First-principles data

compound & space group & system & experiment & theory & remark & result \\
\hline
ScSe$_{8}$Zr$_{4}$ & R$\bar{3}$m & neutral zirconium monovacancy ($\mathrm{V_{Zr}}$) (site 2 of 2), 26-atom cell, from the pure elements & - & LDA & doubtful: it includes the strain energy of another functional's geometry & E$_{f}$ 5.02 eV \\
AlGaNiO$_{4}$ & Imma & - & - & GW (G₀W₀@r2SCAN) & not the ground state & calculated widest band gap in the vicinity of the Fermi level 3.812 eV; calculated energy of the lowest unoccupied state relative to the highest occupied state 3.812 eV \\
GeSSe & P2$_{1}$/c & - & - & LC-ωPBE & - & calculated band gap 7.29 eV \\
Bi$_{3}$GaO$_{6}$ & P2$_{1}$/c & (001) surface, 12.2 Å film & - & HSE06 & doubtful: it includes the strain energy of another functional's geometry & surface formation energy 0.46 J/m^2 \\
Mn$_{2}$Se$_{4}$Ti & Cm & (010) surface, 3.5 Å film & - & HISS & - & calculated band gap 2.55 eV \\
ordered Ba$_{0.5}$Sr$_{0.5}$SeO$_{3}$ & R$\bar{3}$ & neutral selenium self-interstitial ($\mathrm{Se_{i}}$), 30-atom cell & - & SOGGA11 & - & calculated widest band gap in the vicinity of the Fermi level 3.363 eV; calculated energy of the lowest unoccupied state relative to the highest occupied state 3.363 eV \\
Ag$_{3}$Al$_{3}$Cu & I4mm & - & - & r2SCAN & - & density of states N(E) averaged over approximately E$_{F}$ ± 0.4 eV 0.258 states/eV per atom \\
BaMg & P4/mmm & (101) surface, 12.1 Å film & - & PBEsol & - & calculated band gap 0.00 eV \\
AgAl$_{4}$Cu$_{3}$Ti$_{4}$ & Amm2 & neutral titanium monovacancy ($\mathrm{V_{Ti}}$) (next to 2 Ag, 7 Al, 3 Cu and 4 Ti), 36-atom cell, from the pure elements & - & PBEsol & - & E$_{f}$ 2.63 eV \\
wolframite-type nickel(II) molybdate & P2/c & - & band gap 1.7 eV (polycrystal, 295 K, optical reflectance edge); NiMoO4 (C2/m): ordered moment 1.45 μB (for Ni, 1.5 K, neutron powder diffraction) & HSE06 & not the ground state & calculated widest band gap in the vicinity of the Fermi level 2.840 eV; calculated energy of the lowest unoccupied state relative to the highest occupied state 2.840 eV; highest spin moment of any atom 1.715 μB \\
Fe2Pt2Pd5 & C2/m & (010) surface, 3.8 Å film & - & HSE06 & - & calculated band gap 0.00 eV \\
Al$_{2}$GeO$_{5}$ & Cmcm & (001) surface, 14.2 Å film & - & WC & - & electron affinity 4.56 eV \\
Cu$_{4}$Sc$_{3}$Sn$_{2}$ & P31m & - & - & WC & - & density of states N(E) averaged over approximately E$_{F}$ ± 0.4 eV 0.588 states/eV per atom \\
GaMn$_{2}$V & Fm$\bar{3}$m & (110) surface, 8.1 Å film & - & r2SCAN & doubtful & avg. NN distance r$_{NN}$ 2.590 Å; distance between the top and bottom atomic planes of the slab 6.458 Å; closest atom–atom distance 2.559 Å \\
Al$_{7}$As$_{6}$Sb & Cm & zinc dopant on an aluminum site ($\mathrm{Zn_{Al}}$) (site 5 of 7), 1 in 21 & - & r2SCAN & - & a-axis lattice constant 13.52 Å; cell parameter along the b axis 4.012 Å; lattice parameter c 12.29 Å; average distance from the dopant site to its 4 nearest neighbors 2.466 Å; volume change per atom -0.226 % \\
pyrite-type magnesium dioxide & - & nickel dopant on a magnesium site ($\mathrm{Ni_{Mg}}$), 1 in 16 & - & HSE06 & - & substitution energy 2.52 eV \\